Computed values

Within GGA-PBEsol, Si₂GeO₆ (C222) ((010) plane strained biaxially by -2%) is found to have an average volume per atom of 14 Å³ per atom.
Within r²SCAN, PdRu3 (Pm-3m) is found to have an average volume per atom of 14 Å³ per atom.
Within GGA-PBE, LaCo₈Si₅ (I4/mcm) is found to have an average volume per atom of 12 Å³ per atom.
As measured, unstrained Ni2CuSn (Fm-3m) has a volume of 13.05 Å³/atom (diffraction). Ni₂CuSn (Ama2) ((001) plane strained biaxially by +2.4%) was studied in PET-MAD-S 1.6 (machine-learned potential), where its average volume per atom equals 13 Å³ per atom.